HSE06+D3(BJ) run on SiH3BrClF (Pnma) finished: mean electron effective mass = 3.04 m_e
DFT (r2SCAN) run on Hf2Pd3Ag (P4mm) finished: bulk modulus = 164 GPa
GFN1-xTB (tight binding) run on Ti3SiC4 (P-6m2) finished: lowest optical phonon at the zone centre (negative if imaginary) = -274.0 cm⁻¹
GAM run on Ti4TaCrC4 (P3m1) (remark: doubtful) finished: largest spin moment on one atom = 2.112 μB
PET-OMat-S (machine-learned potential) run on YRu3AlAs (P-6m2) (remark: without LO-TO splitting) finished: highest zone-center phonon frequency = 425 cm-1
r2SCAN+SOC run on Au2AgCu2Sn2 (C2/m) finished: calculated band gap = 0.00 eV
DFT (r2SCAN) run on Mg4Ag2Au4InPb (P2/m) finished: density of states within about 0.4 eV of the Fermi level = 0.270 states/eV per atom
MACE-MPA-0 (machine-learned potential) run on Ta3WB3 (R3m) finished: lowest optical phonon at the zone centre (negative if imaginary) = 65.88 cm⁻¹
DFT-PBEsol run on Ta2Cr2AlC3 (P63/mmc), +0.5% isotropic strain within the (0001) plane finished: volume = 11.3 Å³/atom
MS-B86bl run on Mn3Si4 (I4/mmm), without spin polarization (remark: doubtful: it includes the strain energy of another functional's geometry) finished: energy relative to the ferromagnetic start = 16.01 meV per Mn atom
HSEsol run on MgPb2SeTe2 (Immm) finished: calculated smallest direct gap = 1.297 eV
hybrid DFT (HSE06) run on Ag9Cu (Pmmm) finished: formation energy = 0.02 eV/atom
MS-B86bl run on BaAg2As2 (I4/mmm) finished: reflectance at 589 nm = 38.49 %, refractive index at 589 nm = 2.720, extinction coefficient at 589 nm = 1.962, refractive index at 193 nm = 1.379, extinction coefficient at 193 nm = 1.787
DFT (LDA) run on KSc2I6 (P-31m) finished: density of states within about 0.2 eV of the Fermi level = 1.242 states/eV per atom
DFT-PBEsol run on Mn3Sn (P63/mmc), [0001]–[1-100] shear strain: +2.4% finished: density of states within about 0.2 eV of the Fermi level = 1.047 states/eV per atom, spin polarisation near the Fermi level = 23.34 %, largest spin moment on one atom = 1.662 μB, energy relative to the unstrained cell = 1.584 meV/atom, shear stress = 1.501 GPa; vs experimental value: unstrained Mn3Sn (P63/mmc): ordered moment = 3 μB (for Mn, by neutron diffraction)
PET-OMat-S (machine-learned potential) run on MoNi3Ag4 (R3m) finished: formation energy = 0.31 eV/atom
r2SCANh run on ZrClI3 (P63mc) finished: calculated smallest direct gap = 3.723 eV
DFT (LDA) run on Y4Sn3Si5 (C2) finished: density of states within about 0.4 eV of the Fermi level = 0.417 states/eV per atom
DFT (r2SCAN) run on YScCu2O4 (P-3m1), -3.6% biaxial strain in the (0001) plane finished: energy relative to the unstrained cell = 26.27 meV/atom, mean in-plane stress, positive in tension = -8.371 GPa
DFT (r2SCAN) run on Pb2CaNP (P4/mmm) finished: volume = 23.0 Å³/atom
rVV10 run on CO2 (carbon dioxide) (P42/mnm), under 2 GPa finished: volume = 12.3 Å³/atom; vs experimental value: CO2 (Pa-3) at ambient pressure: volume = 14.82 Å³/atom (150 K, diffraction)
evGW0@r2SCAN run on Sr2CdF6 (Cmce) finished: calculated smallest direct gap = 8.372 eV
hybrid DFT (HSE06) run on BaSi7P10 (P1) finished: volume = 20.5 Å³/atom
DFT-PBEsol run on Nb4FeIr3 (I4/mmm) finished: density of states within about 0.2 eV of the Fermi level = 1.013 states/eV per atom, shear modulus (Hill average) = 84.21 GPa, Young's modulus (Hill average) = 228.5 GPa, elastic constant C11 = 314.1 GPa, elastic constant C12 = 240.5 GPa, elastic constant C13 = 223.1 GPa
MACE-MPA-0 (machine-learned potential) run on MoWB (P4/mbm) finished: formation energy = -0.31 eV/atom
DFT (r2SCAN) run on Ti3Ge (Pm-3n) finished: density of states within about 0.2 eV of the Fermi level = 1.434 states/eV per atom
HSE12s run on SrMgAg2In2 (P-3m1), under biaxial strain of +1% in the (0001) plane, other dimensions fixed finished: density of states within about 0.2 eV of the Fermi level = 0.391 states/eV per atom, mean in-plane stress, positive in tension = 1.329 GPa
GFN1-xTB (tight binding) run on CoRu8 (I4/mmm) finished: lowest optical phonon at the zone centre (negative if imaginary) = 108.3 cm⁻¹
DFT (r2SCAN) run on Co2Pt5Ge3Si5 (R3m) finished: volume = 16.1 Å³/atom
DFT (r2SCAN) run on MnPb4 (Fmmm), -2% isotropic strain within the (001) plane (remark: not the ground state; doubtful: the average over energy may be far from the value at the Fermi level itself, and can even change the other way) finished: density of states within about 0.4 eV of the Fermi level = 0.572 states/eV per atom
DFT-PBEsol run on NaClF6 (R-3m) (remark: doubtful) finished: mean electron effective mass = 1.60 m_e
DFT-PBEsol run on Na2MgTiS4 (I-42m) finished: hole mass (harmonic mean over directions) = 0.858 m_e, shear modulus (Hill average) = 10.02 GPa, Young's modulus (Hill average) = 27.37 GPa, elastic constant C11 = 47.28 GPa, elastic constant C12 = 24.99 GPa